First-principles data

[HSE06 hybrid DFT] SrBi2O6 in P-31m, Au substituting for Bi, 1 in 6: calculated max. energy gap near EF = 3.005 eV, calculated energy gap between occupied and unoccupied states = 3.005 eV; vs experiment: undoped SrBi2O6 (P-31m): optical gap 2.0 eV (diffuse reflectance)
[r2SCAN meta-GGA] InGaAl2Sb4 in I-4, Tl substituting for In, 1 in 5: calculated max. energy gap near EF = 0.944 eV, calculated energy gap between occupied and unoccupied states = 0.944 eV
[DFT (PBEsol)] Cd2GeSe4 in I-4, As substituting for Se, 1 in 20 (remark: doubtful): calculated max. energy gap near EF = 0.331 eV
[HSE06 hybrid DFT] tetragonal In4AlSb5 (indium aluminum antimonide) in I-4, substitutional Ti on the Al site (TiAl), 1 in every 4 substituted (remark: doubtful: the run may have ended in a false, metastable or unconverged electronic or spin state): calculated max. energy gap near EF = 0.807 eV, calculated energy gap between occupied and unoccupied states = 0.158 eV, maximum site-projected spin moment = 0.030 μ_B
[HSE06 hybrid DFT] rhombohedral In3GaAl3P7 (indium gallium aluminum phosphide) in R3m, substitutional Hg on the In site (HgIn) (site 1 of 3), 1 in every 9 substituted: calculated max. energy gap near EF = 1.444 eV, calculated energy gap between occupied and unoccupied states = 0.000 eV
[evGW0@r2SCAN] orthorhombic Sr2ZnO3 (strontium zinc oxide) in Immm, neutral O vacancy (VO) (next to 2 Zn), 30-site supercell: calculated max. energy gap near EF = 0.939 eV
[evGW@r2SCAN] KTaO3 in Pm-3m, S substituting for O, 1 in 24: calculated max. energy gap near EF = 3.522 eV, calculated energy gap between occupied and unoccupied states = 3.522 eV; vs experiment: undoped KTaO3 (perovskite, Pm-3m): band gap 3.5 eV
[HSE06 hybrid DFT] celestine (strontium sulfate), substitutional Se on the S site (SeS), 25% Se substitution: calculated max. energy gap near EF = 6.785 eV, calculated energy gap between occupied and unoccupied states = 6.785 eV
[AM05] antiferrodistortive STO, substitutional Ge on the Ti site (GeTi), 1 in every 8 substituted: calculated max. energy gap near EF = 1.900 eV, calculated energy gap between occupied and unoccupied states = 1.900 eV; vs experiment: undoped SrTiO3 (perovskite, I4/mcm): band gap 3.26 eV (single crystal, 3 K, optical absorption)
[HSE06 hybrid DFT] trigonal PbSi2C3 in P3m1, substitutional P on the Si site (PSi) (site 1 of 4), 1 in every 12 substituted: calculated max. energy gap near EF = 0.704 eV, calculated energy gap between occupied and unoccupied states = 0.000 eV
[LC-ωPBE] orthorhombic Y2MnS4 (yttrium manganese sulfide) in Cmc2_1 (remark: not the ground state): calculated max. energy gap near EF = 6.254 eV, calculated energy gap between occupied and unoccupied states = 6.254 eV, maximum site-projected spin moment = 4.566 μ_B
[r2SCANh] orthorhombic Ba2Se3 (barium selenide) in Cmc2_1: calculated max. energy gap near EF = 2.201 eV, calculated energy gap between occupied and unoccupied states = 2.201 eV
[DFT (PBEsol)] BaCrSeO6 in C2, neutral Ba interstitial, 27-atom cell (remark: doubtful): calculated max. energy gap near EF = 0.480 eV
[mBJ] w-indium(III) nitride: calculated max. energy gap near EF = 0.819 eV, calculated energy gap between occupied and unoccupied states = 0.819 eV; vs experiment: band gap 0.7 eV (approximate)
[B3LYP] 2H-tungsten disulphide in P6_3/mmc, neutral S self-interstitial (S_i), 24-site supercell (remark: doubtful: the cells may differ in a second way, such as a distortion that only some of them made, so their differences needn't come from the stated change): calculated max. energy gap near EF = 1.758 eV, calculated energy gap between occupied and unoccupied states = 1.758 eV; vs experiment: undoped WS2 (2H, P63/mmc): band gap 1.35 eV (single crystal, 300 K, indirect, optical absorption)
[B1WC] orthorhombic Al3GaP2As2 in Amm2, neutral As vacancy (VAs), 32-site supercell (remark: doubtful: the moment doesn't fit the electron count, so bands are partly filled on this k-mesh): calculated max. energy gap near EF = 0.879 eV, calculated energy gap between occupied and unoccupied states = 0.000 eV, total magnetic moment per cell = 0.500 μ_B, maximum site-projected spin moment = 0.042 μ_B